DFT results

[DFT-r2SCAN] IrNiSi2 (Pmn21), +2.25% shear strain between [100] and [001]: average nearest-neighbor distance ⟨dNN⟩ = 2.346 Å, distance from iridium to the closest atom in its first coordination shell = 2.345 Å, longest Ir bond length in the first coordination shell = 2.929 Å
[DFT-PBE] SnSiO4 (C2), -1.2% biaxial strain in the (010) plane: a-axis length = 9.033 Å, cell length b = 5.301 Å, c = 9.065 Å, density = 3.227 g/cm^3, average nearest-neighbor distance ⟨dNN⟩ = 1.767 Å, distance from silicon to the closest atom in its first coordination shell = 1.624 Å
[PET-OMat-S (machine-learned potential)] hexagonal WMo2N3 (P-6m2), +2% biaxial strain in the (11-20) plane, other dimensions held: energy relative to the unstrained structure = 21.43 meV/atom, average in-plane normal stress (+ tensile, − compressive) = 15.98 GPa
[DFT-PBEsol] GeIn2Te4, two-dimensional (2D) nanosheet, -0.75% biaxial strain in its plane: work function Φ = 5.15 eV
[PET-OMat-S+D3(BJ) (machine-learned potential)] trigonal In2O3 (P-3m1): atomic volume = 12.6 Å^3/atom [experimental value: In2O3 (R-3c): volume 12.61 Å³/atom (diffraction)]
[PET-OMAD-S (machine-learned potential)] trigonal Mg6S3Te2Se (P31m): atomic volume = 26.3 Å^3/atom
[PET-OMAD-S (machine-learned potential)] orthorhombic ZrTaTi2Si4 (Cmmm): arithmetic mean of the Voigt and Reuss shear moduli = 43.27 GPa, aggregate Young's modulus Y (VRH) = 117.5 GPa
[PET-OMat-S (machine-learned potential)] rhombohedral Mn2CO (R-3m): elastic modulus C44 = 54.40 GPa, Poisson's ratio from the Hill-averaged bulk and shear moduli = 0.292, isotropic aggregate VP = 5.777 km/s, transverse elastic wave velocity in the polycrystal = 3.128 km/s, θD from elastic constants = 476.4 K
[DFT-PBE] cubic Cu2Te (F-43m): atomic volume = 18.6 Å^3/atom
[DFT-r2SCAN] Rh2S3 (R-3c) (remark: without LO-TO splitting): highest Γ-point phonon frequency = 419 cm⁻¹
[DFT-PBE] trigonal CrMoN2 (P-3m1), -2.25% biaxial strain in the (11-20) plane (remark: doubtful): atomic volume = 8.9 Å^3/atom
[DFT-PBEsol] Sn2SSe, sheet (remark: without LO-TO splitting): highest Γ-point phonon frequency = 271 cm⁻¹
[revPBE] rhombohedral Zn2HfSiO6 (R3): average electron effective mass = 0.36 m_e
[DFT-PBEsol] TiBr3, two-dimensional (2D) nanosheet: average nearest-neighbor distance ⟨dNN⟩ = 2.551 Å, vertical distance between the top and bottom atoms = 2.988 Å, a-axis length = 6.267 Å, average nearest-neighbor distance at the 6-coordinate Ti site = 2.551 Å
[WC] orthorhombic Hf2NbCN2 (Immm): theoretical bandgap = 0.00 eV
[DFT-PBE] InAl2PAs2 (Imm2), -2.4% biaxial strain in the (010) plane: energy relative to the unstrained structure = 12.10 meV/atom, average in-plane normal stress (+ tensile, − compressive) = -3.351 GPa
[HSE06@PBE] orthorhombic ordered Ga0.5Al0.5As (Pmc21): theoretical bandgap = 1.75 eV
[SevenNet-0 (machine-learned potential)] tetragonal ordered In0.8Ga0.2As0.4Sb0.6 (I-4m2): elastic modulus C44 = 16.74 GPa
[revPBE] cubic V6OsGe (Pm-3), +3% uniaxial strain along [110]: theoretical bandgap = 0.00 eV
[r2SCAN+rVV10] trigonal NbWSTe3 (P3m1): density = 7.856 g/cm^3, average nearest-neighbor distance ⟨dNN⟩ = 2.665 Å, a-axis length = 3.496 Å, c = 13.81 Å, average nearest-neighbor distance at the 6-coordinate W site = 2.602 Å
[DFT-PBEsol] hexagonal Si3As3N (P63/m), +1.5% biaxial strain in the (0001) plane: atomic volume = 20.5 Å^3/atom
[DFT-PBEsol] hexagonal Zr2TiC (P63/mmc), +0.8% biaxial strain in the (0001) plane: a-axis length = 3.244 Å, c = 14.97 Å, density = 5.896 g/cm^3, average nearest-neighbor distance ⟨dNN⟩ = 2.482 Å, distance from zirconium to the closest atom in its first coordination shell = 2.286 Å, longest Zr bond length in the first coordination shell = 2.286 Å
[DFT-r2SCAN] In2TeSe, sheet: VBM depth below vacuum = 5.43 eV
[PET-OMat-S (machine-learned potential)] tetragonal TiRuNiPt (P4mm) (remark: without LO-TO splitting): highest Γ-point phonon frequency = 244 cm⁻¹
[PET-MAD-S 1.6 (machine-learned potential)] rhombohedral CdSn3S4 (R-3m), +1.5% uniaxial strain along [0001]: energy relative to the unstrained structure = 0.947 meV/atom, stress along the uniaxial loading direction (positive for tension) = 0.846 GPa
[DFT (LDA)] ZrGeSiS6 (P2) (remark: doubtful: it relaxed to a cell whose proportions differ from the given one's by over 8%): atomic volume = 30.0 Å^3/atom
[PET-OMat-S (machine-learned potential)] hexagonal ordered Ta0.5Nb0.5N (P-6m2): atomic volume = 11.0 Å^3/atom
[DFT-PBEsol] trigonal GaAl2N3 (P3m1), +1% uniaxial strain along [0001]: atomic volume = 10.8 Å^3/atom
[DFT-PBEsol] orthorhombic ZrGe2SiO8 (Cmmm), +0.8% biaxial strain in the (001) plane: atomic volume = 9.9 Å^3/atom
[DFT-PBEsol] Cu2S (R-3m) (remark: doubtful): ε∞ (isotropic average) = 10.84
[vdW-DF2] high quartz (SiO2), +0.5% uniaxial strain along [0001]: theoretical minimum direct band gap = 5.669 eV [experimental value: unstrained SiO2 (P42/mnm): optical gap 8.75 eV (single crystal, 290 K, optical absorption threshold)]
[DFT (LDA)] hexagonal ordered W0.5Mo0.5STe (P-6m2) (remark: doubtful: it includes the strain energy of another functional's geometry): heat of formation = -0.58 eV per atom